{"compound": "Ga2Sc3N5", "space_group": "C2/m, #12", "system": "-2.25% biaxial strain in the (001) plane, other dimensions held", "method": "WC", "computed smallest direct gap [eV]": 1.373}
{"compound": "Ga2AlN2Sb", "space_group": "P3m1", "method": "PBEsol", "lowest optical phonon at the zone centre (negative if imaginary) [cm⁻¹]": 40.57}
{"compound": "SnAuAg2", "space_group": "P3m1, #156", "method": "PET-OMat-S (machine-learned potential)", "lowest optical phonon at the zone centre (negative if imaginary) [cm⁻¹]": 39.02}
{"compound": "mercury(I) bromide (HgBr)", "space_group": "I4_1/amd, #141", "method": "PBEsol+D3(BJ)", "computed band gap [eV]": 0.00}
{"compound": "NaScMn4As4", "space_group": "C2/m", "system": "+2% biaxial strain in the (010) plane", "method": "PBEsol", "lattice constant a [Å]": 11.58, "lattice constant b [Å]": 3.754, "lattice constant c [Å]": 7.703, "density [g/cm³]": 6.177, "mean distance to the nearest neighbour [Å]": 2.474, "shortest distance from As to its first shell of neighbours [Å]": 2.343}
{"compound": "CoLu2Ge2", "space_group": "C2/m, #12", "method": "PBE", "magnetic moment [μB per atom]": 0.00}
{"compound": "Sr2HfTiO6", "space_group": "Pmm2", "system": "+2.4% biaxial strain in the (001) plane, other dimensions held", "method": "PBEsol", "electron effective mass [electron masses]": 1.74}
{"compound": "PdP2", "space_group": "C2/c", "method": "LDA", "remark": "doubtful: the gap is so narrow that the bands may be inverted", "hole mass (harmonic mean over directions) [m_e]": 0.860}
{"compound": "TiTa2C3", "space_group": "Immm, #71", "method": "r²SCAN", "lattice constant a [Å]": 3.130, "lattice constant b [Å]": 4.427, "lattice constant c [Å]": 9.391, "density [g/cm³]": 11.38, "mean distance to the nearest neighbour [Å]": 2.200}
{"compound": "potassium tetrafluorogallate (KGaF4)", "space_group": "I-4m2, #119", "method": "revPBE", "hole mass (harmonic mean over directions) [m_e]": 4.678}
{"compound": "stannic oxide (SnO2)", "system": "two-dimensional crystal", "method": "HSE06", "ionization energy [eV]": 9.63}
{"compound": "Pt2GeSi", "space_group": "Pmc21", "system": "+0.75% shear strain between [100] and [001]", "method": "PBE", "mean distance to the nearest neighbour [Å]": 2.449, "shortest distance from Si to its first shell of neighbours [Å]": 2.406, "longest distance from Si to its first shell of neighbours [Å]": 3.001}
{"compound": "Ni2PdPtGe4", "space_group": "Pm, #6", "system": "-2.25% uniaxial strain along [010], other dimensions held", "method": "PBEsol", "density of states within about 0.2 eV of the Fermi level [states/eV per atom]": 0.362, "energy relative to the unstrained cell [meV/atom]": 5.129, "uniaxial stress, positive in tension [GPa]": -4.864}
{"compound": "Br2Cl3F3", "space_group": "Cm, #8", "system": "+2.25% biaxial strain in the (001) plane", "method": "PBE+D3(BJ)", "lattice constant a [Å]": 8.870, "lattice constant c [Å]": 6.393, "density [g/cm³]": 2.795, "mean distance to the nearest neighbour [Å]": 2.089, "shortest distance from Br to its first shell of neighbours [Å]": 1.854, "longest distance from Br to its first shell of neighbours [Å]": 2.571}
{"compound": "SnTiS4", "space_group": "Imma, #74", "system": "at 1 GPa", "method": "SevenNet-l3i5 (machine-learned potential)", "volume [Å³ per atom]": 22.0}
{"compound": "cubic perovskite calcium ruthenium trioxide", "system": "on the lattice of SrRuO3", "method": "rSCAN", "density of states within about 0.2 eV of the Fermi level [states/eV per atom]": 0.225, "spin polarisation near the Fermi level [%]": -65.07, "largest spin moment on one atom [μB]": 1.527}
{"compound": "Au2AgSn", "space_group": "Amm2", "system": "+4.5% uniaxial strain along [001]", "method": "MACE-MPA-0 (machine-learned potential)", "energy relative to the unstrained cell [meV/atom]": 2.355, "uniaxial stress, positive in tension [GPa]": 0.776}
{"compound": "C15 Ir2Th", "method": "AM05", "volume [Å³ per atom]": 18.3, "measured": "volume = 18.73 Å³/atom (diffraction)"}
{"compound": "TiZr2HfO8", "space_group": "Pm, #6", "system": "-1.5% biaxial strain in the (100) plane", "method": "PBE", "computed band gap [eV]": 3.12}
{"compound": "CdPbSSe", "space_group": "R3m, #160", "system": "+3% biaxial strain in the (0001) plane", "method": "rev-vdW-DF2", "volume [Å³ per atom]": 25.7}
{"compound": "ZrGe2SiO8", "space_group": "Pmmm, #47", "method": "PBE", "volume [Å³ per atom]": 10.3}
{"compound": "Ca3SeTe2", "space_group": "P-6m2", "method": "PBEsol", "hole mass (harmonic mean over directions) [m_e]": 0.426, "shear modulus (Hill average) [GPa]": 24.99, "Young's modulus (Hill average) [GPa]": 62.76, "elastic constant C11 [GPa]": 72.08, "elastic constant C12 [GPa]": 27.57}
{"compound": "barium titanium oxide (BaTiO3)", "space_group": "Amm2, #38", "system": "+1.2% biaxial strain in the (100) plane", "method": "rigid-ion Morse (force field)", "remark": "doubtful", "energy relative to the unstrained cell [meV/atom]": 2.274, "mean in-plane stress, positive in tension [GPa]": 2.340}
{"compound": "CaF2-type In2Au", "method": "PBE", "volume [Å³ per atom]": 25.1, "measured": "volume = 22.91 Å³/atom (diffraction)"}